1. zinc-blende CdSe (space group F-43m), -0.5% equibiaxial strain in (001): GLLB-SC conduction-band effective mass 0.10 m_0; vs experiment: CdSe (F-43m): electron mass 0.119 m_e (film, doped, 10.5 nm, 4.2 K, cyclotron resonance)